DFT results

Mo5W3 (C2, no. 5) by HSEsol → electronic density of states near the Fermi level (within about 0.2 eV) 0.428 states/eV per atom
CaAuHg3 (I4mm), on the lattice of CaAuZn3 by DFT (LDA) → electronic density of states near the Fermi level (within about 0.2 eV) 0.407 states/eV per atom
WV4Hf (F-43m, no. 216) by hybrid DFT (HSE06) → electronic density of states near the Fermi level (within about 0.2 eV) 1.232 states/eV per atom, stiffness matrix element C11 127.2 GPa, stiffness matrix element C12 251.1 GPa, stiffness matrix element C44 27.28 GPa
AuPdTi (I4mm, no. 107), -1.5% biaxial strain in the (110) plane by DFT (r2SCAN) → electronic density of states near the Fermi level (within about 0.2 eV) 0.453 states/eV per atom, average electron speed at the Fermi level 4.114 10⁵ m/s, E_strained − E_unstrained 8.739 meV atom⁻¹, mean in-plane stress (negative in compression) -6.125 GPa
Hf2Sn (Cmmm), +1% biaxial strain in the (100) plane by r²SCAN-L → electronic density of states near the Fermi level (within about 0.2 eV) 0.688 states/eV per atom
MoTi3C2N2 (Cmmm, no. 65) by HISS → electronic density of states near the Fermi level (within about 0.2 eV) 0.237 states/eV per atom
vacancy-ordered double perovskite WRb2Cl6 by DFT (PBEsol) → electronic density of states near the Fermi level (within about 0.2 eV) 1.169 states/eV per atom
Al2CuAg (Cm, no. 8) by DFT (PBEsol) → electronic density of states near the Fermi level (within about 0.2 eV) 0.328 states/eV per atom, average electron speed at the Fermi level 9.191 10⁵ m/s, polycrystalline shear modulus in the Voigt-Reuss-Hill approximation 27.37 GPa, E_VRH 75.89 GPa, direction-averaged ωp 7.831 eV, mean ρ0 × λ over crystal directions 8.761 10⁻¹⁶ Ω m²
MnNi5 (Cmmm) by DFT (LDA) → electronic density of states near the Fermi level (within about 0.2 eV) 1.449 states/eV per atom, spin polarization ratio near the Fermi energy -11.42 %, highest spin magnetic moment among all atomic sites 2.882 μ_B
Nb4C2SiSn (P-6m2), on the lattice of Hf4C2SiSn by DFT (PBEsol) → electronic density of states near the Fermi level (within about 0.2 eV) 0.518 states/eV per atom
PtSr2Ge (Amm2, no. 38) by OFR2 → electronic density of states near the Fermi level (within about 0.2 eV) 0.581 states/eV per atom, average electron speed at the Fermi level 3.587 10⁵ m/s
AgPdY2 (P4/mmm, no. 123), +2% biaxial strain in the (110) plane by r²SCAN+SOC → electronic density of states near the Fermi level (within about 0.2 eV) 0.721 states/eV per atom, mean in-plane stress (negative in compression) 2.120 GPa
Al4Cu2NiPt (Pmmm, no. 47) by hybrid DFT (HSE06) → electronic density of states near the Fermi level (within about 0.2 eV) 0.189 states/eV per atom
RhIrHf2 (Fm-3m, no. 225) by rMS-RPBEl → electronic density of states near the Fermi level (within about 0.2 eV) 0.830 states/eV per atom, average electron speed at the Fermi level 5.053 10⁵ m/s
fcc Al by HISS → electronic density of states near the Fermi level (within about 0.2 eV) 0.334 states/eV per atom, average electron speed at the Fermi level 16.45 10⁵ m/s
AlMn2B2 MAB phase by PBEsol+SOC → electronic density of states near the Fermi level (within about 0.2 eV) 0.544 states/eV per atom, highest spin magnetic moment among all atomic sites 0.420 μ_B, magnitude of the largest atomic orbital magnetic moment 0.001 μ_B [observed: ordered moment = 0.71 μB (for Mn, 1.6 K, neutron powder diffraction)]